At the r2SCAN level, MgAg2SnTe4 (P-42m, No. 111) shows a volume of 34 Å³/atom.
According to r2SCAN, Ti3Zn2CuGa6 (C2/m, No. 12) has a volume of 15 Å³/atom.
According to rev-vdW-DF2, 2H-PbI2 has a volume of 42 Å³/atom. Experimentally, PbI2 (P-3m1) has a volume of 41.79 Å³/atom (diffraction).
According to PBEsol, Sn3Ge8Si (P3m1, No. 156) has a volume of 25 Å³/atom.
At the r2SCAN level, ordered CuGaSe0.5Te1.5 (C2, No. 5) ((001) plane strained biaxially by -1.2%) shows a volume of 26 Å³/atom.
According to LDA, BaMgO2 (P4/nmm, No. 129) has a volume of 15 Å³/atom.
At the GFN1-xTB (tight binding) level, ordered Ge0.25Si0.75 (R3m, No. 160) ((0001) plane strained biaxially by +1.6%) shows a volume of 23 Å³/atom.
At the PBEsol level, ordered Ga0.5Al0.5N (R3m, No. 160) ((10-10) plane strained biaxially by -1%) shows a volume of 11 Å³/atom.
At the PBEsol level, SrZnC2O6 (R-3, No. 148) ((10-10) plane strained biaxially by +0.75%) shows a volume of 12 Å³/atom.
At the PBEsol level, ordered Sn0.5Ge2.5C (R3m, No. 160) ((0001) plane strained biaxially by -1.5%) shows a volume of 18 Å³/atom.
At the PET-OMat-S (machine-learned potential) level, Mg2InSbO6 (R3) shows a volume of 12 Å³/atom.
According to PET-OMat-S (machine-learned potential), BAl3P2Sb2 (Cm, No. 8) has a volume of 22 Å³/atom.
According to HSE06, ordered Ge0.5Si2.5C (Amm2, No. 38) (1.5 GPa) has a volume of 15 Å³/atom.
According to PBEsol, Mg3N2 (P63/mmc, No. 194) ((0001) plane strained biaxially by +1%) has a volume of 13 Å³/atom.
At the PBEsol level, stannite Cu2ZnSiTe4 ((100) plane strained biaxially by -2.4%) shows a volume of 25 Å³/atom.
According to OFR2, TiTe (Pnma, No. 62) has a volume of 21 Å³/atom. In experiments on TiTe (P63/mmc), the volume is 20.34 Å³/atom (diffraction).